First-principles data

orthorhombic PtNa2O2 (010) (#71), film 4.6 angstroms in thickness | GGA-PBE | ionization potential (IP): 2.56 eV
monoclinic zinc metasilicate (100) (#12), film 14.9 angstroms in thickness | GGA-PBE | theoretical energy gap: 1.41 eV
rhombohedral indium monotelluride (#160), neutral In vacancy (site 1 of 2), 28-atom supercell at +1.2% equibiaxial strain parallel to (0001), In-rich growth conditions | PBE+D3(BJ) (remark: doubtful) | formation enthalpy: 1.65 eV
rhombohedral ordered InP0.5As0.5 (#166) | r²SCAN | theoretical energy gap: 0.00 eV
trigonal HgCd2S2Se (11-20) (#156), film 8.6 angstroms in thickness | MS2 | electron affinity: 4.51 eV
tungsten disulfide, atomically thin sheet | rev-vdW-DF2 | electron affinity: 4.01 eV
monoclinic ordered In0.75Ga0.25N (#6), Al atom occupying a Ga lattice site, substituted fraction x = 1/4 | HSE06@PBE | theoretical largest Eg near the Fermi energy: 1.188 eV | theoretical energy gap between occupied and unoccupied states: 1.188 eV
orthorhombic ordered Mg0.5Cd0.5AlGaO4 (#44) | MACE-MPA-0+D3(BJ) (machine-learned potential) | mean atomic volume: 10.6 Å3/atom
InGa5N6 (P31m), (10-10) surface, 4.9 Å film | GGA-PBEsol | electron affinity: 4.62 eV
pyrite-type nickel disulfide (001) (#205), film 8.3 angstroms in thickness | GGA-PBEsol | vacuum work function: 4.88 eV
hexagonal zinc telluride (#186), neutral Te vacancy, supercell of 36 atoms | GGA-PBEsol | mean radial displacement of the defect's first coordination shell (positive outward): -0.126 Å | largest host-atom relaxation distance: 1.189 Å
trigonal ordered Cd0.5Hg0.5S0.5Te0.5 (#156), neutral S antisite on the Cd site, supercell of 36 atoms | GGA-PBEsol | mean radial displacement of the defect's first coordination shell (positive outward): -0.125 Å | largest host-atom relaxation distance: 0.386 Å
tetragonal MnCoFe2 (#123) | AM05 | magnetic moment: 1.86 Bohr magnetons per atom
tetragonal ordered Hf0.75Zr0.25O2 (#121) | SevenNet-0 (machine-learned potential) | mean atomic volume: 11.4 Å3/atom
trigonal MoZrHfN3 (#156), neutral Zr vacancy (site 1 of 2), 48-site supercell, all Δμ = 0 relative to the elemental phases | LDA | formation enthalpy: 2.69 eV
Ta2NbSi6 (C222) | GGA-PBE | mean atomic volume: 14.7 Å3/atom
cubic palladium ditelluride (#205), neutral Te vacancy, in the tellurium-rich limit, using a cell of 24 atoms | PET-OMat-S (machine-learned potential) | formation enthalpy: 0.86 eV
beta-lithium phosphate (#31) | revPBE | theoretical largest Eg near the Fermi energy: 6.129 eV | theoretical energy gap between occupied and unoccupied states: 6.129 eV; vs lab value: Li3PO4 (Pnma): optical gap 8.16 eV (single crystal, 293 K, optical absorption edge at K = 100 cm-1)
PdSe2 (Pa-3), (100) surface, 12.4 Å film | GGA-PBEsol | surface energy per unit area: 0.35 J m-2
orthorhombic ordered W0.25Mo0.75Se2 (#25), neutral Mo antisite on the Se site (site 4 of 4), 24-site supercell, all Δμ = 0 relative to the elemental phases | r2SCAN+rVV10 | formation enthalpy: 4.94 eV
hexagonal ordered Ta0.75Nb0.25C (#187), O atom occupying a C lattice site (next to 5 Ta), substituted fraction x = 1/16 | GGA-PBE (remark: doubtful) | ΔE_sub: -1.60 eV
trigonal ordered GaP0.5Sb0.5 (#156), Te atom occupying a Sb lattice site, substituted fraction x = 1/9 | GGA-PBEsol (remark: doubtful) | density of electronic states g(E) within roughly 0.4 eV on either side of the Fermi level: 0.132 states/eV per atom
rhombohedral CoNaCs2F6 (#166) | r²SCAN | mean atomic volume: 16.9 Å3/atom
orthorhombic Nb2TaC3 (001) (#71), film 4.8 angstroms in thickness | GGA-PBE | density of electronic states g(E) within roughly 0.2 eV on either side of the Fermi level: 0.612 states/eV per atom
hexagonal FeMnAs (#189) | LDA | theoretical energy gap: 0.00 eV
GeSi9 (Cm), In substituting for Si (site 3 of 9), 1 in 27 | TPSS (remark: doubtful: it includes the strain energy of another functional's geometry) | ΔE_sub: 1.22 eV
rhombohedral thallium arsenic selenide (#160), S atom occupying a Se lattice site, substituted fraction x = 1/12 | r²SCAN | a-axis length: 10.17 Å | cell length c: 7.098 Å | avg. dopant–NN distance: 2.239 Å | volume change per atom: -0.577 %
monoclinic NiCoFe2 (010) (#8), film 6.3 angstroms in thickness | EAM (force field) | surface energy per unit area: 1.93 J m-2
α-GeSe (Pnma) | HSE06@PBE | theoretical largest Eg near the Fermi energy: 1.226 eV | theoretical energy gap between occupied and unoccupied states: 1.226 eV; vs lab value: band gap 1.08 eV (powder, optical reflectance)
monoclinic ordered AlP0.5As0.5 (010) (#8), film 6.0 angstroms in thickness | HSE06+D4 | ionization potential (IP): 5.95 eV
TiNbN2 (I41/amd), (001) surface, 4.3 Å film | PET-OMAD-S (machine-learned potential) | surface energy per unit area: 1.12 J m-2
monoclinic ordered Sn0.25Si0.75 (#10) | WC | theoretical energy gap between occupied and unoccupied states: 0.111 eV